Simulation summary

- La4AsP3 (R-3m): r2SCAN volume 28 Å³/atom
- NbN (Fm3̄m): r2SCAN volume 11 Å³/atom; vs experiment: volume = 10.57 Å³/atom (diffraction)
- LuCuSe2 (P-421m): r²SCAN+D4 formation energy -1.3 eV/atom
- Mn₂Fe₈C (Cmmm): r2SCAN shear modulus 42 GPa, Young's modulus 117 GPa
- Ti4Fe5Sb4 (P-43m): r2SCAN density 7.37 g/cm³, energy above competing phases 69 meV/atom, cohesive energy 4.30 eV/atom, states at Fermi level 0.48 per eV per atom
- DyNiO₃ perovskite (P2₁/c): r²SCAN+U spin polarisation of a current along its best direction 0.0 %, largest altermagnetic splitting 0.00 eV, mean altermagnetic splitting 0.000 eV, lead of the best altermagnetic order over the best other -38.1 meV per magnetic atom
- Be2SbO2 (P21/c): r²SCAN+rVV10 density 3.79 g/cm³, cohesive energy 5.50 eV/atom
- CsSbB2O6 (Cc): r²SCAN+rVV10 density 4.65 g/cm³, energy above competing phases 12 meV/atom, cohesive energy 5.57 eV/atom
- La₄Ge₃ (I4̄3d): r2SCAN density 6.20 g/cm³, energy above competing phases -53 meV/atom, cohesive energy 4.88 eV/atom, states at Fermi level 0.03 per eV per atom
- Sr2FeRhO6 (I4/mmm): r2SCAN volume 12 Å³/atom
- LiPt₂Se₃ (R3̄m): r2SCAN density 7.90 g/cm³, energy above competing phases 53 meV/atom, cohesive energy 4.04 eV/atom
- CsFePdF₆ (Imma): r²SCAN+rVV10 largest atomic moment 3.97 μB, magnetisation 0.24 T
- BiSnBr₂ (P2₁/m), gap: HSE06, wavelength: 589, thickness: 500: an independent-particle absorption spectrum (r²SCAN+rVV10, shifted to HSE06's gap) computed height of the onset of absorption above the band gap 0.11 eV, spread of the onset of absorption between polarisations 0.37 eV, absorption coefficient at 589 nm 16.89 per μm, limiting solar efficiency of a film 500 nm thick 20.3 %, refractive index at 589 nm 3.43, birefringence at 589 nm 0.538
- Ta₆Ni₈Os₈Si₇ (Fm3̄m): r2SCAN net magnetic moment 0.0 μB/atom
- Sr₂SnTe₃ (P3̄m1): HSE06 computed band gap 1.9 eV
- EuHgBi₂ (I4/mmm): HSE06 computed band gap 0.0 eV
- BaNi2F6 (Fm-3m), start: r²SCAN: G₀W₀@r²SCAN band gap by G0W0 from r2SCAN 6.67 eV, least direct gap within one spin by G0W0 from r2SCAN 6.68 eV, splitting of the conduction edge between the spins by G0W0 from r2SCAN 0.00 eV, splitting of the valence edge between the spins by G0W0 from r2SCAN 0.00 eV
- RbMn₂Sb₂ (I4/mmm): r2SCAN density 5.10 g/cm³, energy above competing phases 2 meV/atom, cohesive energy 2.87 eV/atom, states at Fermi level 0.29 per eV per atom
- Cm2Au2In (P4/mbm): r2SCAN volume 25 Å³/atom
- NbReSe₄ (Cm): r²SCAN+rVV10 density 7.67 g/cm³, energy above competing phases 72 meV/atom, cohesive energy 4.93 eV/atom, states at Fermi level 0.26 per eV per atom
- Cs₃GaTe₃ (P6̄2m): r²SCAN+rVV10 volume 48 Å³/atom
- Na₅TlIn₂Ga₂ (I4̄): r2SCAN net magnetic moment 0.0 μB/atom
- ZnFe₂Te₄O₁₂ (I4̄2d): a learned potential, Reuss's bound at 300 K, on a structure that the potential relaxed and DFT didn't Reuss bulk modulus at 300 K by a learned potential 33.9 GPa
- PdTeS (P-1): r²SCAN+rVV10 volume 23 Å³/atom
- Li₂FeSnO₄ (C2/c): r²SCAN+U largest atomic moment 3.42 μB, magnetisation 0.00 T, lead of parallel spins over the best other order -3 meV per magnetic atom
- RbNiFeF₇ (P4mm): r2SCAN computed least direct gap 0.82 eV
- Fe₂O(PO₄)F (Cc): PBE formation energy -1.8 eV/atom
- FeOsTe4 (P2/m): r2SCAN net magnetic moment 0.0 μB/atom
- RbSrF₃ (Pnma): HSE06 computed band gap 8.3 eV
- Mn₂Au (P6₂22): PBE formation energy 0.1 eV/atom
- PBr₃Cl₆ (P1): r²SCAN+D4 formation energy -0.5 eV/atom
- TaRhB (Pnma): r2SCAN net magnetic moment 0.0 μB/atom